{"formula": "TlSe-type thallium indium disulfide", "sg": "I4/mcm, tetragonal", "xc": "HSE06", "theoretical band gap Eg [eV]": 1.40, "experiment": "TlInS2 (layered, C2/c): band gap = 2.28 eV (fundamental absorption edge)"}
{"formula": "monoclinic MgAu₂HfO₄", "sg": "C2/c, monoclinic", "xc": "HSE06", "theoretical band gap Eg [eV]": 2.76}
{"formula": "triclinic LiZn₄AuSi₄F₃₀", "sg": "P1̄, triclinic", "xc": "DD-RSH-CAM with spin-orbit coupling", "theoretical band gap Eg [eV]": 5.94}
{"formula": "triclinic Bi₁₂MoSb₁₁Te₃₅S", "sg": "P1, triclinic", "xc": "HSE06", "theoretical band gap Eg [eV]": 0.63}
{"formula": "orthorhombic KBaWN₃", "sg": "Cmce, orthorhombic", "xc": "HSE06", "theoretical band gap Eg [eV]": 3.05}
{"formula": "orthorhombic LaYO₂(CN₂)", "sg": "Pbam, orthorhombic", "xc": "HSE06", "theoretical band gap Eg [eV]": 4.48}
{"formula": "wurtzite indium(III) phosphide", "xc": "HSE06", "theoretical band gap Eg [eV]": 1.48, "experiment": "InP (P63mc): band gap = 1.42 eV (nanostructure, 300 K, photoluminescence)"}
{"formula": "Na6SeS5", "sg": "P321", "xc": "HSE06", "theoretical band gap Eg [eV]": 2.14}
{"formula": "monoclinic Pb₂UO₅", "sg": "P2/c, monoclinic", "xc": "HSE06+D3", "theoretical band gap Eg [eV]": 3.06}
{"formula": "PrGeBO5", "sg": "P31", "xc": "HSE06", "remark": "4f levels left out", "theoretical band gap Eg [eV]": 6.04}
{"formula": "CsRb5Mg5Br2Cl14", "sg": "I4mm", "xc": "evGW0", "theoretical band gap Eg [eV]": 8.04}
{"formula": "triclinic Gd₈Lu₄Al₁₇Si₃O₄₅N₃", "sg": "P1, triclinic", "xc": "r2SCAN", "theoretical band gap Eg [eV]": 3.40}